Computed values

Experiment gives unstrained Mg3N2 (Ia-3) a band gap of 2.8 eV. Mg3N2 (R-3c) (+1% uniaxial strain along [0001], other dimensions held) was studied in HSE06, where its computed direct gap Eg,dir equals 2.274 eV. Within r2SCAN, cubic BaLa3Pd (Pm-3m) (at the lattice parameters of BaSr3Pd) is found to have a mean density of states in a window of roughly ±0.2 eV centred on EF of 2.302 states/eV per atom.